formula, space group, case, method, result, experimental value
rhombohedral Li4TaBiNb2O12, "R3, #146", uniaxial strain ε = +1.5% along [0001], DFT-PBEsol, unit-cell edge length a 5.154 angstrom; lattice constant c 28.22 angstrom; density 6.104 g cm⁻³; average nearest-neighbor distance 1.951 angstrom; minimum first-shell distance around Li 1.958 angstrom; d_max from Li to its first coordination shell 2.255 angstrom, -
trigonal InAlPSb, "P3m1, #156", (11-20) in-plane biaxial strain of -1%, DFT-PBE, unit-cell edge length a 4.231 angstrom; lattice constant c 7.067 angstrom; density 4.427 g cm⁻³; average nearest-neighbor distance 2.565 angstrom; minimum first-shell distance around Al 2.511 angstrom; d_max from Al to its first coordination shell 2.671 angstrom, -
Mg3Be3Zn2S8, C2/m, at 4 GPa, DFT-PBE, unit-cell edge length a 23.30 angstrom; lattice constant b 3.399 angstrom; lattice constant c 6.245 angstrom; density 3.305 g cm⁻³; average nearest-neighbor distance 2.297 angstrom; minimum first-shell distance around Mg 2.454 angstrom, -
monoclinic magnesium tin oxide (MgSn5O6), "Cm, #8", uniaxial strain ε = +2.4% along [010], DFT-PBE, unit-cell edge length a 11.36 angstrom; lattice constant b 5.612 angstrom; lattice constant c 7.387 angstrom; density 5.171 g cm⁻³; average nearest-neighbor distance 2.152 angstrom; minimum first-shell distance around Sn 2.242 angstrom, -
rhombohedral In3Al2As2Sb3, "R3m, #160", (0001) in-plane biaxial strain of -1%, DFT-PBE, unit-cell edge length a 4.399 angstrom; lattice constant c 54.85 angstrom; density 4.951 g cm⁻³; average nearest-neighbor distance 2.658 angstrom; minimum first-shell distance around Al 2.482 angstrom; d_max from Al to its first coordination shell 2.693 angstrom, -
monoclinic WMo3S5Se3, "Cm, #8", (100) in-plane biaxial strain of +2.4%, PBE+D3(BJ), unit-cell edge length a 25.14 angstrom; lattice constant b 3.275 angstrom; lattice constant c 5.668 angstrom; density 6.348 g cm⁻³; average nearest-neighbor distance 2.448 angstrom; minimum first-shell distance around W 2.411 angstrom, -
monoclinic RuIr5 intermetallic, "C2/m, #12", uniaxial strain ε = -2.4% along [001], DFT-r2SCAN, unit-cell edge length a 4.689 angstrom; lattice constant b 8.193 angstrom; lattice constant c 4.581 angstrom; density 21.15 g cm⁻³; average nearest-neighbor distance 2.662 angstrom; minimum first-shell distance around Ru 2.660 angstrom, -
monoclinic nickel palladium silicide (NiPdSi2), "P2_1, #4", under 8 GPa pressure, DFT-PBEsol, unit-cell edge length a 4.431 angstrom; lattice constant b 4.802 angstrom; lattice constant c 4.561 angstrom; density 7.581 g cm⁻³; average nearest-neighbor distance 2.375 angstrom; minimum first-shell distance around Ni 2.368 angstrom, -
rhombohedral CoAuIn4 intermetallic, "R-3m, #166", (10-10) in-plane biaxial strain of -2.4%, DFT-PBE, unit-cell edge length a 4.598 angstrom; lattice constant c 21.97 angstrom; density 9.088 g cm⁻³; average nearest-neighbor distance 2.658 angstrom; minimum first-shell distance around In 2.580 angstrom; d_max from In to its first coordination shell 3.226 angstrom, -
monoclinic manganese tris(metaphosphate) (MnP3O9), "Cc, #9", -, PBE+U, unit-cell edge length a 11.55 angstrom; lattice constant b 6.659 angstrom; lattice constant c 9.785 angstrom; angle β between the conventional lattice vectors a and c 91.70 deg, -
tetragonal lead titanium tin oxide (Pb2TiSnO6), "P4/mmm, #123", -, DFT-PBEsol, unit-cell edge length a 5.645 angstrom; lattice constant c 4.016 angstrom; density 8.786 g cm⁻³; average nearest-neighbor distance 2.139 angstrom; minimum first-shell distance around O 1.944 angstrom; d_max from O to its first coordination shell 2.047 angstrom, -
1T-nickel ditelluride, "P-3m1, #164", uniaxial strain ε = -2% along [0001], PBE+D3(BJ), unit-cell edge length a 3.857 angstrom; lattice constant c 5.017 angstrom; density 8.066 g cm⁻³; average nearest-neighbor distance 2.575 angstrom; minimum first-shell distance around Te 2.575 angstrom; d_max from Te to its first coordination shell 2.575 angstrom, "unstrained NiTe2 (C6, P-3m1): a = 3.86, c = 5.28 Å; unstrained NiTe2 (melonite, P-3m1): density = 7.35 g/cm³ (average value)"
trigonal GeSi3C3Sn, "P3m1, #156", under 3 GPa pressure, DFT-r2SCAN, unit-cell edge length a 3.356 angstrom; lattice constant c 11.32 angstrom; density 4.685 g cm⁻³; average nearest-neighbor distance 1.980 angstrom; minimum first-shell distance around C 1.847 angstrom; d_max from C to its first coordination shell 2.212 angstrom, -
tetragonal ordered Hf0.25Zr0.75O2, "I-42m, #121", -, DFT-PBEsol, unit-cell edge length a 5.060 angstrom; lattice constant c 10.33 angstrom; density 7.284 g cm⁻³; average nearest-neighbor distance 2.068 angstrom; minimum first-shell distance around Zr 2.075 angstrom; d_max from Zr to its first coordination shell 2.080 angstrom, -
FeB-type YNi, -, (001) in-plane biaxial strain of +0.8%, DFT-PBEsol, unit-cell edge length a 7.090 angstrom; lattice constant b 4.107 angstrom; lattice constant c 5.340 angstrom; density 6.305 g cm⁻³; average nearest-neighbor distance 2.650 angstrom; minimum first-shell distance around Y 2.814 angstrom, "YNi (Pnma): a = 7.156, b = 4.124, c = 5.515 Å (diffraction, on the paper's own axes)"
beta-quartz silicon dioxide, -, uniaxial strain ε = -1.5% along [0001], DFT-PBE, unit-cell edge length a 5.137 angstrom; lattice constant c 5.501 angstrom; density 2.381 g cm⁻³; average nearest-neighbor distance 1.622 angstrom; minimum first-shell distance around Si 1.622 angstrom; d_max from Si to its first coordination shell 1.622 angstrom, "unstrained SiO2 (β-quartz, P6222): a = 5.01, c = 5.446 Å, density = 2.53 g/cm³"